Computed values

SnSi3 (P3m1)
functional: PET-OMAD-S (machine-learned potential)
C44: 30.33 GPa
Hill-averaged Poisson ratio: 0.279
Vickers hardness H_V from an empirical formula: 5.457 GPa
longitudinal sound velocity v_l (polycrystalline): 5.706 km s⁻¹
v_t (polycrystal): 3.158 km s⁻¹
Debye temperature Θ_D from the average sound velocity: 367.0 K

ordered Cd0.5Hg0.5Se (R3m, rhombohedral)
functional: PBEsol
C44: 12.68 GPa
Hill-averaged Poisson ratio: 0.370
longitudinal sound velocity v_l (polycrystalline): 3.234 km s⁻¹
v_t (polycrystal): 1.467 km s⁻¹
Debye temperature Θ_D from the average sound velocity: 161.0 K

B2AlPSb2 (I-4m2, tetragonal)
functional: PET-OMat-S (machine-learned potential)
C44: 46.21 GPa
Hill-averaged Poisson ratio: 0.296
Vickers hardness H_V from an empirical formula: 6.079 GPa
longitudinal sound velocity v_l (polycrystalline): 5.453 km s⁻¹
v_t (polycrystal): 2.933 km s⁻¹
Debye temperature Θ_D from the average sound velocity: 364.7 K

cubic antiperovskite Ca3NBi
functional: PBEsol
C44: 51.31 GPa
Hill-averaged Poisson ratio: 0.165
longitudinal sound velocity v_l (polycrystalline): 5.034 km s⁻¹
v_t (polycrystal): 3.188 km s⁻¹
Debye temperature Θ_D from the average sound velocity: 368.1 K

RhPtAl2 (P4/mmm, tetragonal)
functional: PBEsol
C44: 100.2 GPa

InF3 (R-3c, rhombohedral)
functional: PET-OMAD-S (machine-learned potential)
C44: 33.84 GPa
Hill-averaged Poisson ratio: 0.095
longitudinal sound velocity v_l (polycrystalline): 3.116 km s⁻¹
v_t (polycrystal): 2.084 km s⁻¹
Debye temperature Θ_D from the average sound velocity: 273.0 K

rocksalt RbI (Fm-3m, cubic)
functional: PBEsol
C44: 2.79 GPa
Hill-averaged Poisson ratio: 0.294
longitudinal sound velocity v_l (polycrystalline): 2.236 km s⁻¹
v_t (polycrystal): 1.208 km s⁻¹
Debye temperature Θ_D from the average sound velocity: 110.0 K
observed: C44 2.81 GPa (single crystal, 240 K), Poisson's ratio 0.298 (rock salt, 300 K, Hill average of measured single-crystal constants, ultrasonic pulse), longitudinal speed of sound 2.245 km/s (298 K), transverse speed of sound 1.198 km/s (298 K), Debye temperature 103 K (from elastic constants)

scheelite SrWO4
functional: PBEsol
C44: 30.97 GPa
max. Γ phonon freq. (computed cell): 912.1 1/cm
Hill-averaged Poisson ratio: 0.307
longitudinal sound velocity v_l (polycrystalline): 4.218 km s⁻¹
v_t (polycrystal): 2.227 km s⁻¹
Debye temperature Θ_D from the average sound velocity: 304.1 K